DFT results

Ag2SiO3 (P21/c) / mTASK / calculated smallest direct gap: 1.423 eV
tetragonal ordered InAs0.8Sb0.2 (I-4), under +2.4% shear between [001] and [110] / revM06 (remark: doubtful: the step to a band edge, which was taken from another method's bands, may not hold here) / calculated smallest direct gap: 1.483 eV
wurtzite BP / evGW0@PBEsol / calculated smallest direct gap: 3.734 eV [observed: BP (F-43m): smallest direct gap = 4.25 eV (film, photo- and electroreflectance)]
In4Al2As3Bi3 (P3m1), on the lattice of In4Al2As3Sb3 / HISS+SOC / calculated smallest direct gap: 0.159 eV
CuAgAl2C2O2Cl8 (P1), +0.75% uniaxial strain along [010] / rev-vdW-DF2 / calculated smallest direct gap: 3.592 eV
trigonal HfSn2S4Se2 (P-3m1) / DFT-LDA / calculated smallest direct gap: 1.007 eV
rhombohedral Cu3VS3Se (R3m) / evGW0@r2SCAN / calculated smallest direct gap: 2.707 eV
triclinic Al4S4BrClI2 (P1) / SCAN0 / calculated smallest direct gap: 3.797 eV
cubic BeO (F-43m) / HSE06 hybrid DFT / calculated smallest direct gap: 9.481 eV [observed: BeO (wurtzite, P63mc): band gap = 10.6 eV]
tetragonal LiTlS (P4/nmm) / r2SCAN+rVV10 / calculated smallest direct gap: 1.624 eV
rhombohedral BeCd3TeS3 (R3m) / PBEsol+D3 / calculated smallest direct gap: 1.196 eV
tetragonal InAl2P2As (I-4m2), -3% equibiaxial strain in (110) / HSE06 hybrid DFT / calculated smallest direct gap: 2.277 eV / energy relative to the unstrained cell: 16.14 meV/atom / mean in-plane stress, positive in tension: -3.872 GPa
cubic Cs2HgTe (Fm-3m) / DD-PBE0 / calculated smallest direct gap: 2.815 eV
trigonal Bi4As2Se3 (P-3m1), -3% strain applied along the [1-100] axis / B3LYP / calculated smallest direct gap: 1.189 eV
rhombohedral SrNiCl6 (R-3m) / HSE06 hybrid DFT (remark: doubtful: it relaxed to a cell whose proportions differ from the given one's by over 8%) / calculated smallest direct gap: 1.714 eV / hole mass (harmonic mean over directions): 2.870 m_e / shear modulus (Hill average): 3.90 GPa / Young's modulus (Hill average): 9.85 GPa / elastic constant C11: 3.70 GPa / elastic constant C12: 1.62 GPa
rhombohedral NaLi2BiBr6 (R-3) / HISS+SOC / calculated smallest direct gap: 3.614 eV
monoclinic KMgCuS2 (P2/c), under +4.5% shear between [001] and [010] / DD-RSH-CAM / calculated smallest direct gap: 4.887 eV
monoclinic ordered In0.5Ga0.5I3 (C2), keeping the InGaAt6 lattice / optB86b-vdW / calculated smallest direct gap: 1.441 eV
LiGeNO (Pmmn) / r2SCANh+SOC / calculated smallest direct gap: 3.440 eV
3C-SiC (F-43m), under +0.75% shear between [110] and [001] / HSE06 hybrid DFT / calculated smallest direct gap: 5.798 eV [observed: unstrained SiC (3C, F-43m): smallest direct gap = 6.0 eV (298 K)]
Be3Zn2Te5 (R3m) / HSE06 hybrid DFT / calculated smallest direct gap: 3.075 eV
orthorhombic CN6O (Pnma), under an applied pressure of 2 GPa / DFT-LDA / calculated smallest direct gap: 3.446 eV
orthorhombic GaAl5As6 (C222), keeping the GaAl5P6 lattice / HSE06 hybrid DFT / calculated smallest direct gap: 1.915 eV
K2GeCl6 (I4/m), +3% shear strain between [100] and [001] / SCAN / calculated smallest direct gap: 2.386 eV